Calculated properties

[r²SCAN+rVV10] rock salt TaC: V/N = 11.0 Å3/atom; vs expt.: volume 11.04 Å³/atom (diffraction)
[MACE-MPA-0 (machine-learned potential)] GeSi5 [C2/m], -4.5% uniaxial strain along [010]: V/N = 20.5 Å3/atom
[MACE-MPA-0+D3(BJ) (machine-learned potential)] Pb2ZrSnO6 [R3m]: V/N = 14.5 Å3/atom
[PET-MAD-S 1.6+D3(BJ) (machine-learned potential)] NaTaO3 [P4/mbm], at 8 GPa: V/N = 11.2 Å3/atom; vs expt.: NaTaO3 (Pnma) at ambient pressure: volume 12.54 Å³/atom (diffraction)
[EAM (force field)] L11 CoPt: V/N = 12.9 Å3/atom; vs expt.: CoPt (P4/mmm): volume 13.34 Å³/atom (diffraction)
[PBEsol] Sc2In3AlN6 [Pm], +2% uniaxial strain along [100]: V/N = 11.6 Å3/atom
[LAK] HfTiWSi6 [P2]: V/N = 14.6 Å3/atom
[PET-OMAD-S+D3(BJ) (machine-learned potential)] SnSi7C8 [R3m]: V/N = 10.8 Å3/atom
[PBE] Ge3C [P2/m]: V/N = 18.3 Å3/atom
[WC] Rh [Fm-3m]: V/N = 13.7 Å3/atom; vs expt.: volume 13.75 Å³/atom (diffraction)
[Stillinger-Weber (force field)] 8H-ZnS [P63mc]: V/N = 19.7 Å3/atom; vs expt.: volume 19.71 Å³/atom (8-layer polytype, diffraction)
[EAM (force field)] L12 PdCu3 [Pm-3m]: V/N = 12.7 Å3/atom; vs expt.: volume 12.56 Å³/atom (diffraction)
[SevenNet-l3i5 (machine-learned potential)] KMoS2 [P-1], +1% uniaxial strain along [100]: V/N = 20.0 Å3/atom
[PBEsol] MnRu2NiAl4 [Cmmm]: V/N = 12.8 Å3/atom
[r²SCAN+D3(BJ)] ordered NaBr0.25Cl0.75 [Pm-3m]: V/N = 22.5 Å3/atom
[LDA] WMoS2Se2 [P3m1], -1.5% biaxial strain in the (0001) plane: V/N = 17.7 Å3/atom